First-principles data

Formula; Space group; Case; expt.; Method; Remark; Result
GeSb2Se2Te2; -; sheet, +2.4% biaxial strain in its plane; -; HSE06@PBE; doubtful; electron affinity (EA) 5.5 eV
hexagonal diamond Si; P63/mmc; -; Si (cubic diamond, Fd-3m): bulk modulus = 98 GPa (298 K); PET-OMAD-S (machine-learned potential); -; incompressibility 85 GPa
SrCaScReO6; F-43m, cubic; -; -; vdW-DF2; doubtful: it includes the strain energy of another functional's geometry; formation energy per atom -3.0 eV/atom
gallium aluminum oxide (GaAlO3); R3, rhombohedral; -; GaAlO3 (alloy, R-3c): band gap = 6.45 eV (film, XPS energy-loss onset); DFT (LDA); -; calculated Eg 3.6 eV
tin nitride (SnN); Fm-3m, cubic; -; -; MACE-MPA-0 (machine-learned potential); -; "aggregate compressional wave velocity VP 5.594 km s⁻¹; polycrystalline transverse sound velocity 2.808 km s⁻¹; Debye temperature (elastic) 382.1 K"
ordered HgS0.75Se0.25; P3m1, trigonal; -; -; SevenNet-l3i5 (machine-learned potential); -; "Hill shear modulus 12.84 GPa; isotropic Young's modulus in the Voigt–Reuss–Hill (VRH) scheme 35.30 GPa; single-crystal elastic constant C11 64.79 GPa; single-crystal elastic constant C12 41.14 GPa; single-crystal elastic constant C13 33.94 GPa; single-crystal elastic constant C33 73.52 GPa"
Mn3FeSi4; R3; -; -; MACE-MPA-0 (machine-learned potential); -; formation energy per atom -0.5 eV/atom
GeSiO4; Cmmm; +1.5% biaxial strain in the (001) plane; -; DFT (PBE); -; V/N 9 A^3/atom